Calculated properties

Calculations on Fe2O6PbTi (R3, no. 146) (at the lattice parameters of PbFe2SnO6) with PW91 yield a magnetization M of 0.0 μB/atom.
Calculations on cubic perovskite O3SnSr with DFT-PBEsol yield an average volume per atom of 13 Å^3/atom. In experiments on O3SnSr (Pnma), the volume is 13.13 Å³/atom (diffraction).